{"compound": "Ca3Ni7SiGe", "space_group": "#160", "method": "r2SCAN", "lattice parameter along the a axis [angstrom]": 5.185, "c [angstrom]": 22.92, "ρ_calc [g/cm3]": 5.899, "mean NN distance [angstrom]": 2.494}
{"compound": "Ba2IrNiO6", "space_group": "#225", "method": "PBEsol", "lattice parameter along the a axis [angstrom]": 7.970, "ρ_calc [g/cm3]": 8.154, "mean NN distance [angstrom]": 2.136}
{"compound": "Ni4AuIn", "space_group": "C2/m", "method": "r2SCAN", "lattice parameter along the a axis [angstrom]": 8.590, "length of lattice vector b [angstrom]": 3.517, "c [angstrom]": 5.483, "ρ_calc [g/cm3]": 11.55, "mean NN distance [angstrom]": 2.553, "conventional unit-cell parameter β [deg]": 108.5}
{"compound": "Nb3TeI7", "space_group": "#156", "system": "+1.6% strain applied along the [11-20] axis", "method": "r2SCAN+D3(BJ)", "lattice parameter along the a axis [angstrom]": 7.675, "c [angstrom]": 6.928, "ρ_calc [g/cm3]": 6.024, "mean NN distance [angstrom]": 2.808, "minimum first-shell distance around Nb [angstrom]": 2.705, "longest center-to-vertex distance in the Nb coordination polyhedron [angstrom]": 3.081}
{"compound": "Al2Se3", "space_group": "#33", "system": "-0.8% strain applied along the [100] axis", "method": "r2SCAN", "lattice parameter along the a axis [angstrom]": 6.512, "length of lattice vector b [angstrom]": 11.05, "c [angstrom]": 12.19, "ρ_calc [g/cm3]": 4.408, "mean NN distance [angstrom]": 2.409, "minimum first-shell distance around Se [angstrom]": 2.351, "observed": "unstrained Al2Se3 (α): density = 3.91 g/cm³"}
{"compound": "UNCl", "space_group": "#129", "method": "PBEsol", "lattice parameter along the a axis [angstrom]": 3.815, "c [angstrom]": 6.970, "ρ_calc [g/cm3]": 9.413, "mean NN distance [angstrom]": 2.505, "minimum first-shell distance around Cl [angstrom]": 3.060, "longest center-to-vertex distance in the Cl coordination polyhedron [angstrom]": 3.231, "observed": "a = 3.979, c = 6.811 Å (PbFCl type)"}
{"compound": "YRh2P2", "space_group": "#129", "system": "+2% strain applied along the [001] axis", "method": "r2SCAN", "lattice parameter along the a axis [angstrom]": 4.069, "c [angstrom]": 9.644, "ρ_calc [g/cm3]": 7.418, "mean NN distance [angstrom]": 2.504, "minimum first-shell distance around P [angstrom]": 2.319, "longest center-to-vertex distance in the P coordination polyhedron [angstrom]": 2.444}
{"compound": "orthorhombic MnCoSi", "space_group": "Pnma", "system": "-1% uniaxial strain along [010]", "method": "r2SCAN", "lattice parameter along the a axis [angstrom]": 5.777, "length of lattice vector b [angstrom]": 3.668, "c [angstrom]": 6.772, "ρ_calc [g/cm3]": 6.570, "mean NN distance [angstrom]": 2.337, "minimum first-shell distance around Si [angstrom]": 2.237, "observed": "MnCoSi (Pnma): a = 5.857, b = 3.688, c = 6.856 Å (diffraction, on the paper's own axes)"}